Computed values

compound; space group; case; functional; remark; result; lab value
rhombohedral ordered RuGe0.2Si0.8; R-3m, #166; under +1.2% shear between [1-100] and [11-20]; PBE; -; density of states within about 0.2 eV of the Fermi level 0.147 states/eV per atom; -
NiCoPtAl3; P4mm; -; PBEsol; -; formation energy -0.74 eV/atom; -
orthorhombic SnSe2; Ibam, #72; -; r2SCAN+D3(BJ); -; volume 32.8 Å³/atom; SnSe2 (P-3m1): volume = 25.73 Å³/atom (diffraction)
cubic LiAgPtSn; F-43m, #216; -; LDA; -; formation energy -0.46 eV/atom; -
monoclinic In2AlAs3; Pm, #6; -; PBE; doubtful: the gap is so narrow that the bands may be inverted; hole mass (harmonic mean over directions) 0.058 m_e; -
tetragonal Cs2NaAuCl6; I4/mmm, #139; biaxially strained by -1.2% in the (110) plane; PBE+D3(BJ); -; mean electron effective mass 1.30 m_e; -
tetragonal ZrSe2; P4_2/nmc, #137; -; AM05; -; calculated band gap 0.38 eV; ZrSe2 (phase not stated): band gap = 1.2 eV (single crystal, 298 K, indirect, E perpendicular to c, optical transmission)
MnNiP; P-62m; -; PBE; -; calculated band gap 0.00 eV; -
orthorhombic Co2PbSb; Amm2, #38; -; PBE; -; volume 18.0 Å³/atom; -
orthorhombic AuAgSn8; C222, #21; -; SevenNet-l3i5 (machine-learned potential); -; volume 26.5 Å³/atom; -
trigonal ordered In0.5Al0.5N; P3m1, #156; -; MACE-MPA-0 (machine-learned potential); -; bulk modulus 146 GPa; -
orthorhombic AlB5As6; Amm2, #38; -; PBE+D3(BJ); -; formation energy 0.51 eV/atom; -
cubic KTaO3; Pm-3m, #221; -; PBEsol; without LO-TO splitting; highest zone-center phonon frequency 533 cm-1; highest zone-centre phonon = 838 cm⁻¹ (cubic perovskite, 232 K, infrared reflectance)
alpha-PbO2-type TiO2; -; biaxially strained by -2.4% in the (010) plane; PBEsol; -; "longest distance from Ti to its first shell of neighbours 2.091 Å; strain normal to the (010) plane 2.615 %"; -
TmEu2Fe6Sn5; Immm; -; PBE+U; -; "lattice constant a 4.423 Å; lattice constant b 10.13 Å; lattice constant c 12.65 Å"; -
Na2MnFeO3; P212121; -; r2SCAN; -; largest spin moment on one atom 4.360 μB; -
CaF2; Pnma; -; PBE+D4; -; volume 12.9 Å³/atom; CaF2 (Fm-3m): volume = 13.59 Å³/atom (diffraction)
Sr2TiPbO6; Amm2; at 6 GPa; HSEsol; -; calculated band gap 2.22 eV; -
hexagonal BaPt5; P6/mmm, #191; biaxially strained by -0.5% in the (0001) plane; LAK; -; volume 20.3 Å³/atom; -
RuNi3Si8; Cmmm; -; PBEsol; -; "density 5.160 g/cm³; mean distance to the nearest neighbour 2.344 Å; lattice constant a 7.742 Å; lattice constant b 10.87 Å; lattice constant c 3.837 Å; mean distance from the Ru site to its 8 nearest neighbours 2.393 Å"; -
Ga2TeSe; P3m1; -0.8% biaxial strain in the (0001) plane; PBE+D3(BJ); -; volume 26.9 Å³/atom; -
AuCu3Sn4; P2/m; +1.5% uniaxial strain along [100]; vdW-DF-cx; -; volume 20.1 Å³/atom; -
Au4Cu5Sn3; P3m1; -; PBEsol; -; volume 16.3 Å³/atom; -
tetragonal SrLaGaO4; I4mm, #107; biaxially strained by -1.5% in the (100) plane; PET-MAD-S 1.6 (machine-learned potential); -; volume 13.0 Å³/atom; -